* Mg5ZnO6 in Cmmm, neutral Mg vacancy (site 3 of 3), 24-atom cell: PBE0 (remark: doubtful: the moment doesn't fit the electron count, so bands are partly filled on this k-mesh) calculated widest gap near the Fermi level 4.405 eV, calculated gap between filled and empty levels 0.000 eV, net spin moment of the cell 1.25 μB, largest spin moment on one atom 0.255 μB
* Sn3GeO8 in Immm, Ge_Sn^× center (site 2 of 2), supercell size: 24 atoms: PBE0 calculated widest gap near the Fermi level 3.158 eV, calculated gap between filled and empty levels 3.158 eV
* m-hafnium dioxide: HSE06@PBE calculated widest gap near the Fermi level 5.815 eV, calculated gap between filled and empty levels 5.815 eV [experimental value: band gap 5.7 eV (monoclinic)]
* MgZn2Te3 in P3m1, neutral Te vacancy (next to 1 Mg and 3 Zn), 24-atom cell: PBE0@PBE calculated widest gap near the Fermi level 2.626 eV, calculated gap between filled and empty levels 2.626 eV
* PtSe2, neutral Pt-on-Se antisite in a sheet, 36-atom cell: LDA calculated widest gap near the Fermi level 1.324 eV, calculated gap between filled and empty levels 1.324 eV
* MgZn5O6 in P3m1, S_O center (site 2 of 6), on 1 of 18 sublattice sites: HSE06@PBE calculated widest gap near the Fermi level 2.423 eV, calculated gap between filled and empty levels 2.423 eV
* NbSeSBr2 in C2/m: PBE+D3(BJ) calculated widest gap near the Fermi level 0.872 eV, calculated gap between filled and empty levels 0.872 eV
* InAu7O4 in C2/m, H_i^× center, supercell size: 36 atoms: r2SCAN calculated widest gap near the Fermi level 0.641 eV, calculated gap between filled and empty levels 0.000 eV
* Ga5AlN6 in Cm, In_Ga center (site 2 of 5), on 1 of 20 sublattice sites: HSE06@PBE calculated widest gap near the Fermi level 3.085 eV, calculated gap between filled and empty levels 3.085 eV
* MgZnO2 in P3m1: WC calculated widest gap near the Fermi level 1.512 eV, calculated gap between filled and empty levels 1.512 eV [experimental value: Mg0.5Zn0.5O (alloy): band gap 4.5 eV (film, metastable solid solution)]
* HfZrGe2O8 in I-4, V_Ge^× center (site 2 of 2), supercell size: 24 atoms: LDA calculated widest gap near the Fermi level 3.204 eV, calculated gap between filled and empty levels 0.138 eV
* InGaAl2N4 in I-4, V_Ga^× center, supercell size: 40 atoms: r2SCAN calculated widest gap near the Fermi level 1.322 eV, calculated gap between filled and empty levels 0.403 eV
* In2AlP3 in P3m1: HSE06 calculated widest gap near the Fermi level 2.056 eV, calculated gap between filled and empty levels 2.056 eV
* rutile TiO2 in P42/mnm: PBE+U calculated widest gap near the Fermi level 2.190 eV, calculated gap between filled and empty levels 2.190 eV [experimental value: band gap 3.03 eV (rutile, bulk)]
* perovskite potassium trifluorozincate in Pm-3m: LDA calculated widest gap near the Fermi level 3.537 eV, calculated gap between filled and empty levels 3.537 eV
* KSn2Br5 in I4/mcm: LDA calculated widest gap near the Fermi level 2.204 eV, calculated gap between filled and empty levels 2.204 eV
* HfTiSi2O8 in I-4m2, Ti_Si^× center (site 1 of 2), supercell size: 36 atoms: r2SCAN0 calculated widest gap near the Fermi level 5.258 eV, calculated gap between filled and empty levels 5.258 eV
* K4NaCl5 in C2/m: PBE calculated widest gap near the Fermi level 5.176 eV, calculated gap between filled and empty levels 5.176 eV
* Sb3V3N8 in R3, Ge substituting for N (next to 3 V), 1 in 16: PBE0 (remark: doubtful: the moment doesn't fit the electron count, so bands are partly filled on this k-mesh) calculated widest gap near the Fermi level 1.499 eV, calculated gap between filled and empty levels 0.000 eV, net spin moment of the cell 0.750 μB, largest spin moment on one atom 0.263 μB
* In4Ga2P3As3 in Cm, neutral Ga-on-In antisite (site 3 of 4), 36-atom cell: PBE0@PBE calculated widest gap near the Fermi level 1.644 eV, calculated gap between filled and empty levels 1.644 eV
* AlCl3 in C2/m, Zn substituting for Al, under -1.5% of biaxial strain in the (001) plane, 12.5% Zn: PBEsol+D3(BJ) (remark: doubtful: the moment doesn't fit the electron count, so bands are partly filled on this k-mesh) calculated widest gap near the Fermi level 4.761 eV, calculated gap between filled and empty levels 0.000 eV
* Mg6S2Se3Te in P3m1: LDA calculated widest gap near the Fermi level 1.101 eV, calculated gap between filled and empty levels 1.101 eV
* zinc silicon nitride in P3m1, Ag_Zn center, dopant: Ag, 25%: PBEsol (remark: doubtful) calculated widest gap near the Fermi level 0.472 eV
* Si in R-3m, under -2% of biaxial strain in the (111) plane: PBEsol calculated widest gap near the Fermi level 0.253 eV, calculated gap between filled and empty levels 0.253 eV [experimental value: unstrained Si (diamond cubic, Fd-3m): band gap 1.12 eV (300 K, absorptance spectroscopy with Tauc analysis)]